Computed values

## rhombohedral Ru4Ge3Si (R3, No. 146), (11-20) in-plane biaxial strain of +2%
DFT-HSE06 results
remark: doubtful: the step to a band edge, which was taken from another method's bands, may not hold here
calculated E_g: 0.49 eV

## CSi11 (P3m1)
GFN1-xTB (tight binding) results
cell volume per atom: 20.1 A^3/atom

## SiGe (Pmna), -1% biaxial strain in the (001) plane
DFT-r2SCAN results
cell volume per atom: 21.1 A^3/atom

## orthorhombic ZrSiO4 (Cmmm, No. 65)
PET-OMAD-S+D3(BJ) (machine-learned potential) results
cell volume per atom: 10.1 A^3/atom
observed: ZrSiO4 (I41/amd): volume = 10.90 Å³/atom (diffraction)

## monoclinic ScInAl4N6 (Cm, No. 8), (001) in-plane biaxial strain of +3%
DFT-PBE results
longest N–neighbour distance in the first coordination sphere: 2.247 angstrom
strain along the (001) plane normal: -2.543 %

## monoclinic ThTi2O6 (C2/c, No. 15), uniaxial [010] strain of -1%
DFT-PBEsol results
calculated min. direct gap: 3.352 eV

## anti-CdI2-type Ag2O
DFT (LDA) results
cell volume per atom: 13.4 A^3/atom
observed: Ag2O (Pn-3m): volume = 17.50 Å³/atom (diffraction)

## trigonal MgGe2PbO5 (P3m1, No. 156), P = 0.5 GPa
rVV10 results
lattice constant a: 3.358 angstrom
c lattice constant: 13.72 angstrom
density ρ: 5.660 g/cm³
avg. NN distance r_NN: 2.121 angstrom
shortest Mg nearest-neighbour distance: 1.939 angstrom
longest Mg–neighbour distance in the first coordination sphere: 1.939 angstrom

## orthorhombic Si2GeO6 (C222, No. 21), (001) in-plane biaxial strain of +2%
DFT-PBE results
average electron effective mass: 0.54 m0

## InGa3P4 (R3m), -1.2% uniaxial strain along [1-100]
DFT (LDA) results
cell volume per atom: 20.8 A^3/atom

## tetragonal RbAgS (I4/mmm, No. 139)
SevenNet-0+D3(BJ) (machine-learned potential) results
G_VRH: 5.93 GPa
E_VRH: 15.11 GPa
elastic constant C11: 17.65 GPa
elastic constant C12: 10.99 GPa
elastic constant C13: 1.24 GPa
elastic constant C33: 40.27 GPa

## thiospinel Sc2MnS4, uniaxial [001] strain of -0.8%
DFT-PBE results
cell volume per atom: 21.3 A^3/atom
observed: unstrained Sc2MnS4 (Fd-3m): volume = 21.30 Å³/atom (diffraction)

## SnGe2O6 (C222)
mBJ results
remark: doubtful
hole conductivity effective mass (directional harmonic mean): 5.284 m0

## orthorhombic HfTi3Si8 (C222, No. 21), +2% equibiaxial strain in (001), other strain components zero
WC results
N(E) within ~0.4 eV of E_F: 0.356 states/eV per atom

## monoclinic Cd5HgTe6 (C2/m, No. 12), P = 1 GPa
LAK results
remark: doubtful
N(E) within ~0.4 eV of E_F: 0.149 states/eV per atom

## h-MgO, P = 16 GPa
DFT-PBEsol results
cell volume per atom: 10.0 A^3/atom
observed: MgO (Fm-3m) at ambient pressure: volume = 9.35 Å³/atom (300 K, diffraction)

## orthorhombic ZrTiV2O8 (C222, No. 21), uniaxial [100] strain of -1%
DFT-PBEsol results
longest V–neighbour distance in the first coordination sphere: 1.933 angstrom
avg. transverse strain ε_T: 0.434 %

## trigonal MgZn2O3 (P-3m1, No. 164), P = 12 GPa
HSEsol results
calculated E_g: 3.82 eV
observed: MgZn2O3 (alloy, P63mc): band gap = 3.99 eV (film, optical transmission)

## AlGa5Se6, two-dimensional crystal, in-plane strain: +1.5%, biaxial
HSE06@PBE results
calculated E_g: 2.36 eV

## WMoSe4, two-dimensional crystal, +1.5% uniaxial strain along the shortest lattice vector
DFT-PBEsol results
lattice constant a: 3.318 angstrom
unit-cell edge length b: 5.648 angstrom
avg. NN distance r_NN: 2.515 angstrom
thickness excluding van der Waals radii: 3.320 angstrom
shortest W nearest-neighbour distance: 2.513 angstrom
longest W–neighbour distance in the first coordination sphere: 2.528 angstrom

## NaBiTi2O6 (C2/m)
DFT-PBE results
remark: doubtful
hole conductivity effective mass (directional harmonic mean): 1.294 m0

## wurtzite ZnSe (P63mc)
SevenNet-0 (machine-learned potential) results
bulk modulus K: 58 GPa
observed: ZnSe (zincblende, F-43m): bulk modulus = 62.4 GPa

## monoclinic Nb3MoSi4 (Pm, No. 6)
DFT-PBE results
density ρ: 6.622 g/cm³
avg. NN distance r_NN: 2.533 angstrom
lattice constant a: 4.949 angstrom
unit-cell edge length b: 3.942 angstrom
c lattice constant: 6.260 angstrom
β angle of the conventional unit cell: 90.76 degrees

## tetragonal SmSbTe (P4/nmm, No. 129)
DFT-PBEsol results
cell volume per atom: 28.3 A^3/atom

## rhombohedral PbTiN2 (R-3m, No. 166), P = 15 GPa
WC results
N(E) within ~0.2 eV of E_F: 0.135 states/eV per atom

## tetragonal CaSrHf2O6 (P4/mmm, No. 123)
revPBE results
average electron effective mass: 0.50 m0

## GeSiN2O (Cc), -3% biaxial strain in the (001) plane
PET-OMAD-S (machine-learned potential) results
cell volume per atom: 12.2 A^3/atom

## Pd3Nb2Se8 (Pbam), -3.6% biaxial strain in the (010) plane, other dimensions held
DFT-PBE results
calculated E_g: 0.24 eV

## TiVO4 (Imm2)
DFT-PBE results
density ρ: 3.960 g/cm³
avg. NN distance r_NN: 1.908 angstrom
lattice constant a: 3.689 angstrom
unit-cell edge length b: 3.838 angstrom
c lattice constant: 9.642 angstrom
d_min(V–any atom): 1.887 angstrom

## rhombohedral HgZn4S5 (R3m, No. 160), uniaxial [1-100] strain of +0.5%
Stillinger-Weber (force field) results
strain energy E_s: 0.111 meV per atom
σ_uniaxial (tensile > 0): 0.343 GPa

## cubic CeO (Fm-3m, No. 225), (111) in-plane biaxial strain of -1.5%
DFT-PBEsol results
lowest zone-center optical phonon frequency (negative if imaginary): 384.2 cm^-1

## cubic ScPb2PSe6 (Fm-3m, No. 225)
DFT-PBEsol results
N(E) within ~0.2 eV of E_F: 0.577 states/eV per atom